{"compound": "wurtzite InN", "space_group": "P63mc", "system": "+1.5% uniaxial strain along [1-100]", "method": "vdW-DF-cx", "volume [Å3/atom]": 16, "observed": "unstrained InN (P63mc): volume 15.39 Å³/atom (diffraction)"}